Compound & Symmetry & Theory & Result & measured \\
\hline
RaInAlSe4 & P4/nbm & hybrid DFT (HSE06) & theoretical E$_g$ (direct) 2.88 eV; theoretical SOC-corrected band gap 2.53 eV & - \\
Ag2CdGeS4 & Pmn21 & hybrid DFT (HSE06) & theoretical E$_g$ (direct) 1.75 eV; theoretical SOC-corrected band gap 1.75 eV & Ag2CdGeS4 (orthorhombic, Pna2_1, Pna21): band gap 2.32 eV; Ag2CdGeS4 (Pna21): band gap 2.32 eV (UV/vis/NIR diffuse reflectance) \\
Bi$_2$S$_3$ & R$\bar{3}$m & HSE06+D3 & theoretical E$_g$ (direct) 1.11 eV; theoretical SOC-corrected band gap 0.40 eV; density 6.90 g/cm3; E$_{compound}$ − E$_{competing}$ phases 49 meV/atom & Bi2S3 (Pnma): smallest direct gap 1.7 eV (electrodeposited film), band gap 1.3 eV (298 K); Bi2S3 (bismuthinite, stibnite type, Pnma): density 6.8081 g/cm³ (299 K, X-ray diffraction) \\
Cu$_2$Al$_2$Te$_3$Se & C2 & hybrid DFT (HSE06) & theoretical E$_g$ (direct) 2.06 eV; theoretical SOC-corrected band gap 1.91 eV; density 5.10 g/cm3; E$_{compound}$ − E$_{competing}$ phases 13 meV/atom & - \\
Au2Ga2Te3Se & C2 & hybrid DFT (HSE06) & theoretical E$_g$ (direct) 0.24 eV; theoretical SOC-corrected band gap 0.10 eV & - \\
HgGa4As4Se & R3m & hybrid DFT (HSE06) & theoretical E$_g$ (direct) 0.99 eV & - \\
Li2Mn3O7 & P-1 & hybrid DFT (HSE06) & theoretical E$_g$ (direct) 3.56 eV & - \\
NpNbO$_4$ & C2/c & DFT (r2SCAN) & theoretical E$_g$ (direct) 0.81 eV & - \\